Calculated properties

Formula	Space group	Case	Functional	Remark	Result	measured
t-zirconium oxide	-	neutral interstitial lithium atom (Li_i), 24-atom simulation cell	PBEsol	doubtful: the moment doesn't fit the electron count, so bands are partly filled on this k-mesh	total spin magnetic moment of the cell 0.884 Bohr magnetons; max. atomic spin moment ms 0.067 Bohr magnetons	-
SiSn	Imm2	neutral Si vacancy (site 3 of 3), 30-atom cell, Si-rich	r²SCAN	-	defect formation enthalpy ΔHf 1.08 eV	-
trigonal Bi2GaIn	P3m1	-	MACE-MPA-0 (machine-learned potential)	-	wavenumber of the lowest-lying optical phonon at the Brillouin zone centre (negative if imaginary) 28.77 cm-1	-
wurtzite indium(III) antimonide	-	-	PET-OMAD-S (machine-learned potential)	-	average volume per atom 34.6 Å^3/atom	InSb (F-43m): volume 34.12 Å³/atom (diffraction)
trigonal Ag3In3Sn2	P3m1	zinc replacing indium (ZnIn) (next to 9 In and 3 Sn), substitution level 1/12	PBE	-	average DOS within approximately ±0.4 eV of the Fermi level 0.390 states/eV per atom	-
monoclinic Al4OsRu	C2/m	neutral aluminum vacancy (VAl) (next to 9 Al, 3 Os and 2 Ru), 36-atom simulation cell	PBEsol	-	average outward displacement of the defect's nearest neighbors -0.036 Å; largest displacement of a host atom 0.250 Å	-
hexagonal AlZr	P-6m2	(11-20)-oriented surface, t_film = 7.7 Å	optB86b-vdW	doubtful: it includes the strain energy of another functional's geometry	surface energy 1.51 J/m²	-
monoclinic GeN4Si2	Pm	neutral nitrogen vacancy (VN) (site 8 of 8), 28-atom host supercell, chemical potentials taken from the elemental phases	LDA	doubtful: it includes the strain energy of another functional's geometry	defect formation enthalpy ΔHf 5.11 eV	-